At the WC level, C15 Co2Nb (No. 227) shows a near-Fermi-level density of states (DOS, window half-width ≈ 0.4 eV) of 1.536 states/eV per atom.
At the MACE-MPA-0+D3(BJ) (machine-learned potential) level, LuNb2O8Y (No. 2) (2/2 SL) shows an average volume per atom of 12.2 Å³ per atom.
At the DFT-PBEsol level, MgP2 (No. 98) shows a CBM effective mass of 0.19 mₑ.
At the rev-vdW-DF2 level, AuO (No. 12) shows an average volume per atom of 15.5 Å³ per atom.
According to DFT-PBEsol, ordered Sc0.5In0.25Al0.25N (No. 6) has a CBM effective mass of 0.25 mₑ.
According to DFT (LDA), orthorhombic Cu2GeSe3 (remark: doubtful: it includes the strain energy of another functional's geometry) has a formation energy from the elements of -0.22 eV atom⁻¹. Measurements on it find a formation enthalpy of -173.9 kJ/mol (298 K, EMF).
According to BEEF-vdW, Ti2C (I41/amd) has an average volume per atom of 13.4 Å³ per atom.
According to PET-MAD-S 1.6 (machine-learned potential), A15 Mo3Sn has an average volume per atom of 16.5 Å³ per atom.
According to evGW@r2SCAN, IrNbSi (No. 216) has a calculated energy gap of 0.84 eV.
At the DFT (LDA) level, CZn2 (No. 225) shows a calculated energy gap of 0.20 eV.
According to PET-OMat-S (machine-learned potential), AgAuGeTe4Zn (No. 3) (2/2 SL) has a formation energy from the elements of -0.18 eV atom⁻¹.
At the DFT-HSE06 level, 3R-Se2W shows a calculated energy gap of 1.54 eV. In experiments on Se2W (2H), the band gap is 1.2 eV (indirect, bulk, approximate).
At the r2SCAN+rVV10 level, Ge2Hf3NZr3 (No. 157) (1/1 SL) shows a near-Fermi-level density of states (DOS, window half-width ≈ 0.4 eV) of 0.710 states/eV per atom.
At the RPA@r2SCAN level, CsCl-type HfRh (remark: doubtful: it includes the strain energy of another functional's geometry) shows a formation energy from the elements of -0.83 eV atom⁻¹. When it is measured, the formation enthalpy is -192 kJ/mol, or -0.996 eV per atom (give or take 0.023).
At the DFT-PBEsol level, Hg5Se2Te4Zn (No. 156) shows an average volume per atom of 31.5 Å³ per atom.
According to PET-MAD-S 1.6 (machine-learned potential), AgAuIn4 (P4/nbm) (1 + 1 superlattice) has a bulk modulus K of 55 GPa.
At the WC level, ordered CaGe0.5Si0.5N2 (No. 82) shows a calculated energy gap of 3.81 eV.
At the DFT-HSE06 level, MoPt2 (No. 139) shows a single-crystal elastic constant C33 of 442.1 GPa, a single-crystal elastic constant C44 of 122.7 GPa, a Poisson's ratio from the Hill-averaged bulk and shear moduli of 0.304, a longitudinal sound velocity vl (polycrystalline) of 5.048 km/s, an isotropic aggregate VS of 2.680 km/s and an elastic-constant Debye temperature TD of 361.7 K.
According to DFT-PBEsol, MgPd2Si2Sr (No. 164) has a formation energy from the elements of -0.70 eV atom⁻¹.
According to optB88-vdW, Ti4CoCuAl4 (P4mm) (2 + 2 superlattice) (remark: doubtful: it includes the strain energy of another functional's geometry) has a formation energy from the elements of -0.41 eV atom⁻¹.
According to DFT (LDA), CrFeGe2 (No. 225) has a near-Fermi-level density of states (DOS, window half-width ≈ 0.4 eV) of 1.028 states/eV per atom, a near-EF spin polarization of -49.69 %, a largest atomic spin magnetic moment of 0.874 μ_B, a magnetocrystalline anisotropy energy (MAE, easy axis positive) of 0.000 meV atom⁻¹, an E_MCA/V (easy axis positive) of 0.000 MJ/m³ and an orbital magnetic moment of the most magnetic element of 0.019 μ_B.
According to PBEsol+DMFT, CoPtZr4 (No. 97) has a largest screened d-shell local moment in the paramagnetic phase of 0.215 μ_B, a maximum short-time (τ = 0) d-shell moment of 1.452 μ_B and a quasiparticle mass enhancement of 1.080.
According to DFT-HSE06, FeHf6Se2 (No. 189) has a formation energy from the elements of -0.47 eV atom⁻¹.
According to HISS, AlNiPdPt (No. 47) has an average volume per atom of 13.7 Å³ per atom.
At the DFT (LDA) level, Co2CuFe3Ir2 (No. 123) (2/2 SL) shows a calculated energy gap of 0.00 eV.
According to BEEF-vdW, Ca4Co3Ir3Pb2 (R-3m) (1 + 1 superlattice) (remark: doubtful: it includes the strain energy of another functional's geometry) has a formation energy from the elements of -0.03 eV atom⁻¹.
At the DFT-PBEsol level, NbTi (No. 187) (1/1 SL) shows a near-Fermi-level density of states (DOS, window half-width ≈ 0.4 eV) of 1.364 states/eV per atom.
According to r2SCAN+SOC, GeIr (No. 62) has a near-Fermi-level density of states (DOS, window half-width ≈ 0.4 eV) of 0.516 states/eV per atom.
According to DFT-HSE06, Rb2SrCaAsP (Pm) (2 + 2 superlattice) has an average volume per atom of 36.4 Å³ per atom.
At the MS2 level, tetragonal perovskite BaO3Ti (remark: doubtful) shows an optical absorption threshold at 10 per micron of 2.854 eV, a reflectance R at λ = 589 nm of 21.87 %, an optical constant n at 589 nm of 2.757, an imaginary refractive index (589 nm) of 0.003, an optical constant n at 193 nm of 2.048 and an imaginary refractive index (193 nm) of 0.661. In experiments on it, the refractive index is 2.39 (single crystal, wavelength not explicitly stated).
According to PET-MAD-S 1.6 (machine-learned potential), Ta3Ti3Ge2 (R32) (1 + 1 superlattice) has an elastic-constant Debye temperature TD of 321.5 K.
According to DFT-HSE06, FeRhZr4 (No. 97) has a near-Fermi-level density of states (DOS, window half-width ≈ 0.4 eV) of 0.658 states/eV per atom.